| Formula | Symmetry | System | Functional | Remark | Calculated band gap [eV] | experiment |
|---|---|---|---|---|---|---|
| MgZnSi2P4 | C2, monoclinic | - | an optimally tuned hybrid with spin-orbit coupling | - | 2.18 | - |
| LN-type ZnTiO3 | - | - | r2SCANh | - | 4.24 | ZnTiO3 (R-3): band gap 3.1 eV |
| Lu2PtB3C3Bi | R3 | - | HSE06 | without spin-orbit coupling | 0.05 | - |
| Cs3AsTe3 | P2_1/m, monoclinic | - | HSE06 | - | 1.36 | - |
| BaCaSiO3(CN2) | Cc | - | PBE0 | - | 5.58 | - |
| Hf3O3N2 | Cmcm | - | r2SCANh | - | 4.49 | - |
| SrLaZrTaO4N2 | Pc, monoclinic | - | HSE06 | - | 2.59 | - |
| LuCdF5 | P21/c | - | PBE0 | - | 7.43 | - |
| HfO2 | Pmn2_1, orthorhombic | - | HSE06 | - | 5.47 | HfO2 (P21/c): band gap 5.9 eV |
| LiBa2InTe3 | P3m1, trigonal | - | HSE06 | - | 1.92 | - |
| HgInAlSe4 | I-4, tetragonal | - | HSE06+D3 | - | 1.92 | - |
| SrNi3As3 | Pm-3, cubic | - | r2SCAN | - | 0.00 | - |
| Mg7Be5Si6O24 | P1 | - | HSE06 | - | 6.68 | - |
| BaLaAlO4 | P2_12_12_1, orthorhombic | - | r2SCAN | - | 5.03 | - |
| G-type Nd2Si2O7 | P2_1/c, monoclinic | - | r2SCAN | 4f levels left out | 5.84 | - |
| MgGeN2 | P-4m2, tetragonal | - | TASK | - | 3.12 | MgGeN2 (Pna21): band gap 4.28 eV (film, optical transmittance) |
| Zn4B6O12S | I-43m, cubic | - | DD-r2SCANH with spin-orbit coupling | - | 8.11 | - |
| Sr2GeAs4 | I-42d | - | r2SCAN+rVV10 | - | 0.38 | - |
| Zr2SiSe | P6_3/mmc, hexagonal | - | r2SCAN | - | 0.00 | - |
| Zn4Sn2SeS3Cl8 | P2/c, monoclinic | start: r²SCAN | GW (G0W0@r2SCAN) | - | 2.84 | - |
| Ga6W11Te6S22 | P-6, hexagonal | - | HSE06 | - | 1.20 | - |
| Ta3O6N | Cm | - | HSE06 | - | 2.74 | - |
| Hg4MoO5 | P2/c | - | HSE06 | - | 1.89 | - |
| CaScB3O7 | Cmm2, orthorhombic | - | DD-r2SCANH | - | 7.99 | - |